magnesium scandium selenide (R-3m) by r2SCAN+D3(BJ) (remark: without LO-TO splitting) → highest zone-center phonon frequency 365 cm-1
Sn6Se5Te (C2/m) by r2SCAN meta-GGA → lowest optical phonon at the zone centre (negative if imaginary) -56.22 cm⁻¹
rhombohedral potassium iodate by HSE06 hybrid DFT → density 3.866 g/cm³, mean distance to the nearest neighbour 2.026 Å, lattice constant a 6.276 Å, mean distance from the K site to its 12 nearest neighbours 3.246 Å; vs experimental value: KIO3 (monoclinic): density = 3.89 g/cm³ (298 K)
Ti3Mo3IrCu (R3) by DFT (PBEsol) → density of states within about 0.2 eV of the Fermi level 0.771 states/eV per atom, shear modulus (Hill average) 96.36 GPa, Young's modulus (Hill average) 251.8 GPa, elastic constant C11 339.7 GPa, elastic constant C12 147.8 GPa, elastic constant C13 166.3 GPa
BaPt3Ag2 (P6/mmm) by DFT (PBEsol) → volume 19.6 Å³/atom
Sr2Ga3Ge (Pmm2) by r2SCAN meta-GGA → volume 25.2 Å³/atom
InB3N4 (P-43m) by DFT (PBEsol) → calculated smallest direct gap 3.363 eV
WTa2 (P-1) by MACE-MPA-0 (machine-learned potential) (remark: without LO-TO splitting) → highest zone-center phonon frequency 164 cm-1
Pb2CdSn2S5 (R-3m) by PET-OMat-S (machine-learned potential) → elastic constant C44 14.07 GPa, Poisson's ratio (Hill average) 0.424, longitudinal speed of sound in a polycrystal 3.302 km/s, transverse speed of sound in a polycrystal 1.201 km/s, elastic Debye temperature 139.0 K
calcite calcium carbonate (R-3c), at 2.5 GPa by DFT (PBEsol) → calculated smallest direct gap 5.116 eV
ordered GaSe0.75S0.25 (P63mc) by rVV10 (remark: without LO-TO splitting) → highest zone-center phonon frequency 308 cm-1; vs experimental value: GaSe0.75S0.25 (alloy, P-6m2): highest zone-centre phonon = 324.9 cm⁻¹ (300 K, Raman scattering)
BeO (P42/mnm), +4.5% uniaxial strain along [100], other dimensions held by r2SCAN+D3(BJ) → lowest optical phonon at the zone centre (negative if imaginary) 202.2 cm⁻¹, mean electronic relative permittivity 2.895, long-wavelength refractive index (mean over directions) 1.702; vs experimental value: unstrained BeO (bromellite (wurtzite type), P63mc): refractive index = 1.719 (at 589 nm); unstrained BeO (wurtzite, P63mc): electronic permittivity = 3
Sr3Sc2Cu2O5S2 (I4/mmm) by MACE-MPA-0+D3(BJ) (machine-learned potential) → formation energy -2.60 eV/atom
CsAu3Se2 (P-3m1) by HSE06 hybrid DFT → density 7.092 g/cm³, mean distance to the nearest neighbour 2.692 Å, lattice constant a 6.431 Å, lattice constant c 5.763 Å, mean distance from the Se site to its 3 nearest neighbours 2.444 Å; vs experimental value: a = 6.281 Å (single crystal, single-crystal diffraction)
sodium bismuth sulfide (R-3m) by PET-OMAD-S (machine-learned potential) → formation energy -0.55 eV/atom
RuPtGaAl (F-43m) by r2SCAN meta-GGA → formation energy -0.72 eV/atom